Compound & Space group & System & Method & Remark & Result & measured \\
\hline
TiCu₂Al & P6₃/mmc & - & r2SCAN-L & - & density of states within about 0.2 eV of the Fermi level 0.449 states/eV per atom & - \\
Ba₂PtNiSe₆ & Fm3̄m & - & r²SCAN & - & density 6.753 g/cm³; mean distance to the nearest neighbour 2.665 Å; lattice constant a 9.953 Å; mean distance from the Se site to its 2 nearest neighbours 2.488 Å & - \\
Ti3TaNb2GeSi2 & Ima2 & - & PET-OMAD-S (machine-learned potential) & - & formation energy -0.68 eV/atom & - \\
Co₇RhNi₂ & P3m1 & - & r²SCAN & - & formation energy 0.02 eV/atom & - \\
W2B3 & Imm2 & -0.5% biaxial strain in the (100) plane & r2SCAN-L & - & density of states within about 0.2 eV of the Fermi level 0.259 states/eV per atom & - \\
ZrTi₅AlSb₂ & Amm2 & - & PET-OMAD-S (machine-learned potential) & - & volume 18.5 Å³/atom & - \\
B-Ta₂O₅ & C2/c & +1% biaxial strain in the (100) plane & r²SCAN & doubtful & electron effective mass 1.85 m_e & - \\
tetragonal Ni₃P & - & -2.4% uniaxial strain along [001] & r²SCAN & - & volume 10.6 Å³/atom & unstrained Ni3P (I-4): volume 10.98 Å³/atom (diffraction) \\
CaLaZn & I4mm & - & TM & doubtful: it includes the strain energy of another functional's geometry & formation energy -0.11 eV/atom & - \\
Zn3S2Se & P-4m2 & - & GGA-PBEsol & - & hole mass (harmonic mean over directions) 0.349 m_e & - \\
TiWS₂Se₂ & P3̄m1 & +1% biaxial strain in the (0001) plane & LDA & - & theoretical band gap 0.00 eV & - \\
C₈H₈I₄ & P2₁/c & on the lattice of C8H8Br4 & r2SCAN+rVV10+SOC & - & hole mass (harmonic mean over directions) 0.974 m_e & - \\
Ta₄ReTe₁₀ & Cm & +2% biaxial strain in the (001) plane & optPBE-vdW & - & density of states within about 0.4 eV of the Fermi level 0.542 states/eV per atom & - \\
TiIn₇ & Fm3̄m & - & GGA-PBEsol & - & density of states within about 0.2 eV of the Fermi level 0.698 states/eV per atom; elastic constant C11 73.85 GPa; elastic constant C12 49.83 GPa & - \\
UFeS₃ & Cmcm & - & r²SCAN & doubtful: the cell isn't fully relaxed & density of states within about 0.2 eV of the Fermi level 0.186 states/eV per atom; spin polarisation near the Fermi level 45.61 %; largest spin moment on one atom 3.432 μB & - \\
BaMg₂Si₂O₇ & C2/c & +4.5% biaxial strain in the (001) plane & rigid-ion Morse (force field) & - & energy relative to the unstrained cell 12.66 meV/atom; mean in-plane stress, positive in tension 2.611 GPa & - \\
KPtH3 & P63/mmc & - & GGA-PBEsol & - & formation energy -0.28 eV/atom & - \\
A15 Cr₃Ir & - & at 15 GPa & MS2 & - & density of states within about 0.2 eV of the Fermi level 1.286 states/eV per atom & - \\
Ru₃Co₂ & I4/mmm & -2.4% uniaxial strain along [001] & GGA-PBEsol & - & mean transverse strain 0.882 % & - \\
CS₂ & Pbcn & - & PBEsol+D3(BJ) & - & theoretical band gap 3.06 eV & - \\
Se & C222₁ & -3% uniaxial strain along [010] & r2SCAN+D3(BJ) & doubtful: it relaxed to a cell whose proportions differ from the given one's by over 8% & electron effective mass 0.59 m_e & - \\
KNaSe & P4/nmm & - & HLE17 & - & theoretical band gap 3.16 eV & - \\
CaScTl₆ & P4/mmm & - & PET-OMat-S (machine-learned potential) & - & formation energy -0.18 eV/atom & - \\
C2Cl4N3P & Cmcm & at 0.5 GPa & HSE06+D3 & - & theoretical smallest direct gap 4.907 eV; hole mass (harmonic mean over directions) 1.676 m_e & - \\